HSE06 run on CsRb2KH4 in P4/mmm, -3% (001) biaxial strain finished: V/N = 26.6 Å³/atom
r2SCAN run on LiBiSSe in R3m finished: V/N = 22.8 Å³/atom
PBEsol run on SrIr2B2N in I4/mmm, at a pressure of 5 GPa finished: V/N = 12.3 Å³/atom
PBEsol run on Co2Si in P-62m finished: V/N = 10.9 Å³/atom [lab value: Co2Si (Pnma): volume = 10.89 Å³/atom (diffraction)]